Ga2 S1 Se1, 2D sheet / PW91 (remark: doubtful) / valence band maximum below the vacuum level: 5.90 eV
HfSSe (P3m1), sheet, 5 layers / PBE0@PBE (remark: doubtful: the k-mesh, or the interpolation on it, may be too coarse) / valence band maximum below the vacuum level: 6.39 eV
O4 Si1 Sn1, (010) thin film, ~10 Å slab cut parallel to the {110} planes of the tetragonal parent structure / DFT (PBE) / valence band maximum below the vacuum level: 6.99 eV
BSb, sheet / HSEsol / valence band maximum below the vacuum level: 4.79 eV
N2 O1 Si2, (110) thin film, approximately 9 Å thick / HSE06@PBE / valence band maximum below the vacuum level: 7.69 eV
anatase-type SnO2 (#141), (110)-oriented surface, 4.3 Å thick / DFT (PBEsol) / valence band maximum below the vacuum level: 6.42 eV; vs experiment: SnO2 (P42/mnm): ionisation energy = 8.6 eV
tetragonal Cu2HgI4, (101)-oriented surface, 10.8 Å thick / DFT-LDA / valence band maximum below the vacuum level: 5.21 eV
zinc-blende MgSe (#216), (110)-oriented surface, 4.2 Å thick / HSE06@PBE / valence band maximum below the vacuum level: 7.11 eV
C (Fd-3m), (110) surface, 16.4 Å film, hydrogen-capped / DFT (PBE) / valence band maximum below the vacuum level: 2.98 eV
hexagonal Mo1 Se1 Te1 (#186), 2D sheet, thickness 1 layer / rev-vdW-DF2 (remark: doubtful) / valence band maximum below the vacuum level: 5.72 eV
2H-SiGe, (11-20)-oriented surface, 3.9 Å slab, dangling bonds saturated with H / DFT (r2SCAN) / valence band maximum below the vacuum level: 5.71 eV
chalcopyrite AgInSe2 (I-42d), (110) surface, 4.4 Å film / LAK / valence band maximum below the vacuum level: 6.13 eV
wurtzite ZnO (P63mc), (10-10) surface, 5.6 Å film / DFT (PBEsol) / valence band maximum below the vacuum level: 5.89 eV; vs experiment: ionisation energy = 7.82 eV ((10-10) face)
Ga1 N1, (10-10) thin film, about 8 Å thick, with aluminum in place of the outermost gallium / DFT (PBE) / valence band maximum below the vacuum level: 5.44 eV
tetragonal Cu1 In1 Te2 (#122), (110)-oriented surface, 4.3 Å thick / DFT (PBE) / valence band maximum below the vacuum level: 4.73 eV
trigonal As1 In2 P1 (#156), (11-20)-oriented surface, 6.3 Å thick / HSE06@PBE / valence band maximum below the vacuum level: 5.70 eV
trigonal Ba1 Mg2 P2 (#164), (11-20)-oriented surface, 13.2 Å thick / DFT (r2SCAN) / valence band maximum below the vacuum level: 4.21 eV
monoclinic NaOH (#11), (010)-oriented surface, 10.1 Å thick / DFT (PBEsol) / valence band maximum below the vacuum level: 4.10 eV
tetragonal Ga1 Na1 Se2 (#140), (101)-oriented surface, 9.9 Å thick / DFT (PBE) / valence band maximum below the vacuum level: 5.38 eV
theta-Al2O3 (C2/m), (100) surface, 17.2 Å film / DFT (PBE) / valence band maximum below the vacuum level: 6.81 eV
tetragonal CsReO4 (#141), (001)-oriented surface, 7.3 Å thick / DFT (r2SCAN) / valence band maximum below the vacuum level: 7.62 eV
monoclinic Ga3 In1 Se4 (#11), 2D sheet, 2 monolayers / r2SCAN+D4 / valence band maximum below the vacuum level: 5.83 eV
zinc-blende AlP, (110)-oriented surface, 7.7 Å thick / HSE06@PBE / valence band maximum below the vacuum level: 6.26 eV
rhombohedral Ge1 Se1 Sn1 Te1 (#160), (11-20)-oriented surface, 4.2 Å thick / revPBE / valence band maximum below the vacuum level: 4.51 eV
Br2 Cr1 I1, 2D sheet / hybrid DFT (HSE06) / valence band maximum below the vacuum level: 7.04 eV
HfSe2 (P63/mmc), sheet, 4 layers / DFT-LDA / valence band maximum below the vacuum level: 5.95 eV
rhombohedral K1 S2 Y1 (#166), (11-20)-oriented surface, 4.1 Å thick / DFT (PBE) / valence band maximum below the vacuum level: 5.34 eV
chalcopyrite MgSiN2 (I-42d), (110) surface, 9.8 Å film / DFT (PBE) / valence band maximum below the vacuum level: 5.41 eV
cubic double perovskite Ba2YNbO6, (110)-oriented surface, 8.9 Å thick / HSE06@PBE / valence band maximum below the vacuum level: 6.46 eV
monoclinic Ga2 Ge1 O7 Si1 (#8), (010)-oriented surface, 12.2 Å thick / DFT-LDA / valence band maximum below the vacuum level: 7.58 eV
LaCuOSe (P4/nmm), (100) surface, 8.0 Å film / r2SCAN+D4 / valence band maximum below the vacuum level: 3.63 eV
SnGeS2 (Cm), (010) surface, 7.9 Å film / r2SCAN+rVV10 / valence band maximum below the vacuum level: 5.00 eV